First-principles data

Task: estimate the PET-OMat-S (machine-learned potential) result for MgCuNiIn (No. 216).
Answer: lowest optical phonon at the zone centre (negative if imaginary) 109.4 cm⁻¹

Q: What does HSE06 give for LaAlO (No. 129) (under biaxial strain of +2% in the (001) plane, other dimensions fixed)?
A: The density of states within about 0.2 eV of the Fermi level is 0.387 states/eV per atom.

Task: estimate the evGW0@r2SCAN result for Li2ZnGeSe4 (No. 31).
Answer: calculated band gap 3.09 eV
In experiments on Li2ZnGeSe4 (monoclinic, Pc), the band gap is 1.86 eV.

Task: estimate the r2SCAN result for NbNiSi (No. 62).
Answer: lattice constant a 6.212 Å, lattice constant b 3.667 Å, lattice constant c 7.047 Å, density 7.435 g/cm³, mean distance to the nearest neighbour 2.399 Å and shortest distance from Ni to another atom 2.284 Å

Q: What does SevenNet-l3i5 (machine-learned potential) give for ordered TiS0.8Se1.2 (No. 12) (53% unlike-species pairs, C2/m ordering) (remark: doubtful: it includes the strain energy of another functional's geometry)?
A: The energy of formation is -1.19 eV/atom.

Task: estimate the LDA result for Ba3SrPd4Te4 (No. 5) (+1.5% isotropic strain within the (010) plane) (remark: doubtful: the gap is so narrow that the bands may be crossed or inverted).
Answer: calculated band gap 0.11 eV

Q: What does r2SCAN+D3(BJ) give for S (Pnnm) (-3% biaxial strain in the (001) plane)?
A: The longest distance from S to its first shell of neighbours is 2.051 Å and the strain normal to the (001) plane is 1.955 %.

Q: What does N12 give for SrOs2O6 (P63/mcm) (remark: without LO-TO splitting)?
A: The top optical phonon is 668 cm-1.

Task: estimate the PBEsol result for BaCuSi2 (No. 63) (remark: without LO-TO splitting).
Answer: top optical phonon 348 cm-1

Q: What does HISS+SOC give for La4PtSeS2 (No. 74) (62% unlike-species pairs, Imma ordering)?
A: The density of states within about 0.4 eV of the Fermi level is 0.495 states/eV per atom.

Q: What does PBEsol give for V12SnAs3 (Fm-3)?
A: The volume is 13.3 Å³/atom.

Q: What does HSEsol give for Cr3GaC2 (P63/mmc) (+0.5% uniaxial strain along [11-20])?
A: The calculated band gap is 0.00 eV.

Q: What does PET-OMAD-S (machine-learned potential) give for Ta2ZnC (No. 166)?
A: The elastic constant C44 is 107.6 GPa, the Poisson's ratio (Hill average) is 0.268, the longitudinal speed of sound in a polycrystal is 4.902 km/s, the transverse speed of sound in a polycrystal is 2.760 km/s and the elastic Debye temperature is 380.2 K.

Task: estimate the r2SCAN result for In4GaAs3Sb2 (No. 44).
Answer: volume 24.3 Å³/atom

Task: estimate the MACE-MPA-0 (machine-learned potential) result for ordered Sc2Te0.75Se2.25 (No. 5) (+4.5% isotropic strain within the (010) plane).
Answer: energy relative to the unstrained cell 24.73 meV/atom and mean in-plane stress, positive in tension 3.135 GPa

Q: What does mBJ give for β-Lu2Si2O7 (P = 3 GPa) (remark: doubtful)?
A: The hole mass (harmonic mean over directions) is 3.944 m_e.

Q: What does LDA give for PdAu2In2 (P-3m1)?
A: The density of states within about 0.2 eV of the Fermi level is 0.377 states/eV per atom.

Task: estimate the PET-OMat-S (machine-learned potential) result for Cr7Ge (No. 200).
Answer: volume 11.8 Å³/atom

Q: What does r2SCAN give for BaAuSn3 (No. 107)?
A: The volume is 28.6 Å³/atom.
In the lab, it shows a volume of 27.75 Å³/atom (293 K, diffraction).

Task: estimate the r2SCAN result for α2-Ti3Al (under biaxial strain of +2.4% in the (10-10) plane, other dimensions fixed).
Answer: mean distance to the nearest neighbour 2.844 Å, shortest distance from Al to its first shell of neighbours 2.878 Å and longest distance from Al to its first shell of neighbours 2.942 Å

Q: What does HSE06 give for SrNiCl6 (No. 148)?
A: The volume is 25.1 Å³/atom.

Task: estimate the HSE06+D3(BJ) result for As4TeO7 (No. 2).
Answer: calculated band gap 2.54 eV

Q: What does r2SCAN give for Na2Bi2O2SSe (No. 8)?
A: The density is 6.463 g/cm³, the mean distance to the nearest neighbour is 2.493 Å, the lattice constant a is 17.28 Å, the lattice constant b is 5.754 Å, the lattice constant c is 9.421 Å and the β of the conventional cell is 92.70 °.

Q: What does MACE-MPA-0 (machine-learned potential) give for ZrPt3Ge4 (No. 6)?
A: The energy of formation is -0.50 eV/atom.